{"compound": "ReCo3P2", "space_group": "Pmn21", "method": "r2SCAN meta-GGA", "ΔEf [eV atom⁻¹]": -0.3}
{"compound": "BaSi3P2S4", "space_group": "P21", "method": "r²SCAN+rVV10", "ΔEf [eV atom⁻¹]": -0.9}
{"compound": "SrFe2Se4", "space_group": "I422", "method": "r²SCAN+rVV10", "ΔEf [eV atom⁻¹]": -1.0}
{"compound": "chalcopyrite ZnGeAs2", "space_group": "I-42d", "observed": "formation enthalpy -73.2 kJ/mol", "method": "r²SCAN+rVV10", "ΔEf [eV atom⁻¹]": -0.2}
{"compound": "ZrNbCo4", "space_group": "F-43m", "method": "DFT (PBEsol)", "ΔEf [eV atom⁻¹]": -0.3}
{"compound": "NbPtIn", "space_group": "P4/nmm", "method": "r2SCAN meta-GGA", "ΔEf [eV atom⁻¹]": -0.3}
{"compound": "Li4AsI", "space_group": "I41/amd", "system": "no spin", "method": "r2SCAN meta-GGA", "ΔEf [eV atom⁻¹]": -1.0}
{"compound": "Mg2RhH5", "space_group": "P4/nmm", "method": "r2SCAN meta-GGA", "ΔEf [eV atom⁻¹]": -0.4}
{"compound": "CaSO4", "space_group": "P6222", "observed": "formation enthalpy -340.64 kcal/mol (α, soluble)", "method": "r2SCAN meta-GGA", "ΔEf [eV atom⁻¹]": -2.4}
{"compound": "Mn4Fe3ZnC2", "space_group": "P4/mmm", "method": "r2SCAN meta-GGA", "ΔEf [eV atom⁻¹]": 0.0}
{"compound": "BeAl2VO6", "space_group": "Pna21", "method": "r²SCAN+U", "ΔEf [eV atom⁻¹]": -3.1}
{"compound": "Cs3Ge5H", "space_group": "P63/mmc", "method": "r²SCAN+rVV10", "ΔEf [eV atom⁻¹]": -0.1}
{"compound": "NaYF4", "space_group": "Pmn21", "observed": "NaYF4 (alloy, P-6): formation enthalpy -2311 kJ/mol (298 K, oxide melt solution calorimetry)", "method": "DFT (PBE)", "ΔEf [eV atom⁻¹]": -3.7}
{"compound": "CoRuF8", "space_group": "C2/m", "method": "r2SCAN meta-GGA", "ΔEf [eV atom⁻¹]": -1.9}
{"compound": "SrMgH4", "space_group": "Cmc21", "method": "DFT (PBE)", "ΔEf [eV atom⁻¹]": -0.4}
{"compound": "PrPt3Si", "space_group": "P4mm", "method": "DFT (PBE)", "ΔEf [eV atom⁻¹]": -1.0}